CH4N2S in Pmc21 by HSE06+BSE -> binding energy of the lowest direct exciton 1.664 eV, energy of the lowest bright exciton 3.672 eV, refractive index at 589 nm with excitons 1.941
Ir6SnGe in I-42m by DFT-r2SCAN -> lattice constant a 5.355 Å, lattice constant c 8.396 Å, density 18.55 g/cm³, mean distance to the nearest neighbour 2.551 Å
Ba₂LaNbO₆ in C2/m, monoclinic, -3% uniaxial strain along [010] by DFT-HSE06 -> lattice constant a 10.54 Å, lattice constant b 5.893 Å, lattice constant c 6.219 Å, density 6.325 g/cm³, mean distance to the nearest neighbour 2.172 Å, shortest distance from Nb to its first shell of neighbours 1.983 Å
Sn2Sb2Te3S2 in Cm by DFT (LDA) -> volume 29.2 Å³/atom
BiAs₂InSe₂Te₄ in Pm, monoclinic, +3% biaxial strain in the (001) plane by r²SCAN+rVV10 -> longest distance from Bi to its first shell of neighbours 3.285 Å, strain normal to the (001) plane -3.449 %
Zn5HgTe6 in P1 by Stillinger-Weber (force field) (remark: doubtful: it relaxed to a cell whose proportions differ from the given one's by over 8%) -> lowest optical phonon at the zone centre (negative if imaginary) 38.36 cm⁻¹
chalcopyrite MgSiP₂, +1% uniaxial strain along [100] by DFT-PBEsol -> mean electron mass 0.35 m_e
CaMgO4 in P21/c, P-1 order with 67% unlike pairs by N12-SX -> theoretical band gap 6.10 eV
Ag₂SnSe₃ in Cmc2₁, orthorhombic, -3% biaxial strain in the (001) plane by PBE0 -> theoretical smallest direct gap 1.295 eV
BaMg₃Ge₈O₂₀ in Pm, monoclinic by DFT-r2SCAN -> theoretical smallest direct gap 3.208 eV
FePt2Ni in I4/mmm by EAM (force field) -> shear modulus (Hill average) 53.02 GPa, Young's modulus (Hill average) 146.8 GPa, elastic constant C11 275.9 GPa, elastic constant C12 184.6 GPa, elastic constant C13 196.6 GPa, elastic constant C33 214.5 GPa
Ni₂CoGaO₆ in R3, rhombohedral by DFT-r2SCAN -> lattice constant a 4.866 Å, lattice constant c 13.23 Å, density 6.279 g/cm³, mean distance to the nearest neighbour 1.902 Å, shortest distance from Ni to its first shell of neighbours 1.887 Å, longest distance from Ni to its first shell of neighbours 2.065 Å
AgSeO₃ in P2₁/m, monoclinic by HSEsol -> theoretical band gap 1.83 eV
CoRh2Se4 in C2/m by DFT-r2SCAN -> density of states within about 0.2 eV of the Fermi level 0.272 states/eV per atom, spin polarisation near the Fermi level -27.55 %, largest spin moment on one atom 2.246 μB
YGe3 in Cmcm, at 4 GPa by DFT-HSE06 -> density of states within about 0.2 eV of the Fermi level 0.282 states/eV per atom
Ga₂Te₅ in Cmc2₁, orthorhombic, +0.8% uniaxial strain along [100] by HSE06+D3 -> lattice constant a 4.182 Å, lattice constant b 16.12 Å, lattice constant c 13.61 Å, density 5.627 g/cm³, mean distance to the nearest neighbour 2.662 Å, shortest distance from Ga to its first shell of neighbours 2.568 Å; vs experiment: unstrained Ga2Te5 (tetragonal, I4/m): density = 5.85 g/cm³
Yb3InC in Pm-3m, -0.5% uniaxial strain along [111] by DFT-PBEsol -> density of states within about 0.2 eV of the Fermi level 1.503 states/eV per atom, energy relative to the unstrained cell 0.120 meV/atom, uniaxial stress, positive in tension -0.281 GPa
ZrS₃ in Cmcm, orthorhombic by DFT (LDA) -> theoretical band gap 0.86 eV; vs experiment: ZrS3 (monoclinic, P21/m): optical gap = 2.17 eV (single crystal, optical transmission)
VIr₃ in Pm3̄m, cubic by WC -> volume 13.8 Å³/atom; vs experiment: volume = 13.85 Å³/atom (diffraction)
V₇Cu in I4/mmm, tetragonal by MACE-MPA-0 (machine-learned potential) -> volume 13.1 Å³/atom
LaCuAuSn₂ in I4̄m2, tetragonal, on the lattice of LaCuAuGe2 by vdW-DF3-opt1 -> density of states within about 0.2 eV of the Fermi level 0.263 states/eV per atom
In₂O in R3̄m, rhombohedral by r²SCAN+D3(BJ) -> volume 19.8 Å³/atom
MnCo₂Al in Fm3̄m, cubic, +0.8% biaxial strain in the (110) plane by v2-sregTM -> net moment 1.00 μB/atom; vs experiment: unstrained MnCo2Al (Fm-3m): saturation moment per atom = 1.01 μB (bulk)
Mo₃Se₄Te₂ in P3m1, trigonal by HSE06+D3 -> volume 22.3 Å³/atom
AlMnSb₂O₈ in Cmmm, orthorhombic by DFT-PBEsol -> volume 10.7 Å³/atom
MnFePtNi₅ in Amm2, orthorhombic, on the lattice of MnFeCoNi5 by HSEsol -> density of states within about 0.2 eV of the Fermi level 0.151 states/eV per atom, spin polarisation near the Fermi level 29.91 %, largest spin moment on one atom 3.869 μB
YAgSi in P6₃/mmc, hexagonal by PET-OMat-S (machine-learned potential) -> energy of formation -0.56 eV/atom
Nb₂Mo₃Se₁₀ in Cm, monoclinic, -2.4% biaxial strain in the (001) plane by GFN1-xTB (tight binding) (remark: doubtful: it relaxed to a cell whose proportions differ from the given one's by over 8%) -> density of states within about 0.4 eV of the Fermi level 0.599 states/eV per atom, energy relative to the unstrained cell 9.054 meV/atom, mean in-plane stress, positive in tension -3.605 GPa
Sb₂O₃ in P2₁/m, monoclinic, at 8 GPa by r²SCANh -> theoretical band gap 3.03 eV; vs experiment: Sb2O3 (senarmontite, Fd-3m) at ambient pressure: band gap = 4.2 eV
LiCaH₃ in Pm3̄m, cubic by DFT-PBEsol -> static permittivity 22.7
Sr₂HfMoO₆ in Fm3̄m, cubic by DFT-PBEsol -> Poisson's ratio (Hill average) 0.292, longitudinal speed of sound in a polycrystal 6.652 km/s, transverse speed of sound in a polycrystal 3.606 km/s, elastic Debye temperature 509.1 K
Ni5AgP in P4/mmm by PET-OMat-S (machine-learned potential) -> elastic constant C44 62.60 GPa, Poisson's ratio (Hill average) 0.340, longitudinal speed of sound in a polycrystal 5.462 km/s, transverse speed of sound in a polycrystal 2.688 km/s, elastic Debye temperature 390.7 K